As measured, Cu2ZnGeS4 (I-4) has a refractive index of 2.65 (at 886 nm, variable-angle spectroscopic ellipsometry). We ran r2SCAN with independent particles and HSE06's gap, at long wavelengths on stannite Cu2ZnGeS4 and found that its long-wave birefringence by independent particles is 0.121 and its long-wave refractive index by independent particles is 2.62.

We ran Boltzmann equation in the hybrid HSE06 on Y3PdO in Pnma (temperature: 300) and found that its mean width of the phonons, as a share of their frequency, at 300 K by the Boltzmann equation in HSE06 is 2.46 % and its share of the lattice thermal conductivity that is tunnelling between modes at 300 K by the Boltzmann equation in HSE06 is 12.39 %.

When KAg2NbSe4 in Ama2 (temperature: 300) is calculated with self-consistent phonons (a learned potential corrected by r2SCAN+rVV10, on DFT's structure as the potential relaxed it when warm), the lowest static frequency in the superlattice at 300 K by SCPH in a potential corrected to r2SCAN is -14 cm⁻¹, the static frequency of the softest mode that doubles the cell at 300 K by SCPH in a potential corrected to r2SCAN is -14 cm⁻¹, the static frequency of the lowest optical mode at Γ at 300 K by SCPH in a potential corrected to r2SCAN is 21 cm⁻¹, the anharmonicity σ, with zero-point motion, at 300 K by SCPH in a potential corrected to r2SCAN is 0.32 and the anharmonicity σ, without zero-point motion, at 300 K by SCPH in a potential corrected to r2SCAN is 0.33.

When Sc2(CN2)3 in R-3c is calculated with r2SCAN+rVV10, the formation energy is -0.9 eV/atom.

Measurements on SnSe2 (P-3m1) find a volume of 25.74 Å³/atom (diffraction). We ran HSE06+D3 on SnSe2 in I-42d and found that its volume is 29 Å³/atom.

When Fe2Sc4O9 in P-3c1 is calculated with r2SCAN+U, the largest atomic moment is 3.99 μB, the magnetisation is 0.00 T and the lead of parallel spins over the best other order is -3.5 meV per magnetic atom.

We ran AMSET without the carriers' screening of phonons (r2SCAN's bands fitted to HSE06's, with spin-orbit coupling) on NaLaSe4 in P4/nbm and found that its Seebeck coefficient with 10¹⁹ electrons per cm³ at 600 K by AMSET is -526 μV/K and its rate at which polar phonons scatter electrons in the pure crystal at 600 K is 225.5 per ps.

We ran HSE06, on the structure from r2SCAN+U on Ni2V4O9 in Cc and found that its electronic permittivity is 6.66.

We ran DFT-r2SCAN on NdCoGa5 in P4/mmm and found that its resistivity at 300 K of a square wire 8 nm wide in r2SCAN, with any correction for spin-orbit coupling is 27.0 μΩ cm, its Drude lifetime of the electrons at 300 K in r2SCAN, with any correction for spin-orbit coupling is 13.0 fs, its phonon-limited resistivity at 77 K by Ziman's formula in r2SCAN, with any correction for spin-orbit coupling is 3.00 μΩ cm, its plasma energy in r2SCAN, with any correction for spin-orbit coupling is 4.74 eV, its rise of the phonon-limited resistivity with temperature at 300 K in r2SCAN, with any correction for spin-orbit coupling is 0.354 % per K and its ratio of the highest to the lowest resistivity by direction in r2SCAN, with any correction for spin-orbit coupling is 2.19.

We ran DFT-PBEsol on MgZr4N5 in I4/m and found that its phonon-limited resistivity at 300 K along the best direction is 10.37 μΩ cm, its ratio of the highest to the lowest resistivity by direction is 2.01, its phonon-limited resistivity at 77 K by Ziman's formula is 1.09 μΩ cm, its rise of the phonon-limited resistivity with temperature at 300 K is 0.457 % per K, its Drude lifetime of the electrons at 300 K is 9.1 fs and its plasma energy in PBEsol is 5.87 eV.

We ran DFT-r2SCAN on Ti4VGe3 in P6322 and found that its bulk modulus is 145 GPa.

When Ag2HgSnSe2S2 in C2 is calculated with BSE on r2SCAN, the linear dichroism of the S K edge is 0.20 Mb and the depth of the S K edge's first peak under the conduction band by the Bethe-Salpeter equation is -1.0 eV.

When Sr3CdO4 in Pm-3m is calculated with DFT-r2SCAN, the volume is 16 Å³/atom.

When PtSeS in P3m1 is calculated with r2SCAN+D4, the net magnetic moment is 0.0 μB/atom.

We ran DFT-r2SCAN on a (011) slab of Na3HgF7 in P1 (remark: may be polar) and found that its surface energy is 0.2 J/m2.

We ran DFT-r2SCAN on LaHf3N4 in P63/mmc and found that its shear modulus is 146 GPa and its Young's modulus is 358 GPa.

We ran r2SCAN+rVV10, from the optical spectrum on Pd2SbPo in P-6m2 and found that its plasma energy of the free electrons is 6.14 eV.

We ran DFT-r2SCAN on Ti2FeSi2 in C2/m and found that its formation energy is -0.6 eV/atom.

When CaCoTi(PO4)3 in R3c is calculated with r2SCAN+U, the free path beyond which half of the heat is carried at 300 K by the Boltzmann equation in r2SCAN+U is 7.7 nm, the share of the heat-carrying phonons' scattering that is by four-phonon collisions at 300 K by the Boltzmann equation in r2SCAN+U is 31.4 % and the share of the lattice thermal conductivity in r2SCAN+U at 300 K that is left in grains of 50 nm is 84.8 %.

We ran phonons at Γ and the response to a field (r2SCAN) on Ga7AlAs8 in F-43m and found that its static permittivity, as AMSET was given it is 13.1 and its polar phonon's effective energy is 36 meV.

We ran HSE06, on the structure from r2SCAN on β-VTeO4 in P21/c and found that its electronic permittivity is 4.25.

We ran Boltzmann equation in r2SCAN+rVV10 on Sr2MnS3 in Pnma and found that its share of the lattice thermal conductivity that is tunnelling between modes at 300 K by the Boltzmann equation in r2SCAN is 7.25 % and its mean width of the phonons, as a share of their frequency, at 300 K by the Boltzmann equation in r2SCAN is 1.59 %.

When MgGeTeO6 in P-31c is calculated with DFT-HSE06, the calculated band gap is 4.7 eV.

When AlVO4 in P-1 is calculated with HSE06, without spin-orbit coupling, the calculated band gap in the photodiode is 4.72 eV.